Calculated properties

## TiO2 in #152
GFN1-xTB (tight binding) results
volume: 17.0 Å³/atom
expt.: TiO2 (P42/mnm): volume = 10.40 Å³/atom (diffraction)

## TiNbO4 in #119
DFT (LDA) results
remark: doubtful
volume: 11.8 Å³/atom

## Ti in P6/mmm
DFT (r2SCAN) results
volume: 17.0 Å³/atom
expt.: Ti (P63/mmc): volume = 17.66 Å³/atom (diffraction)

## Sn4C3Ge in Pmm2
DFT (LDA) results
volume: 17.9 Å³/atom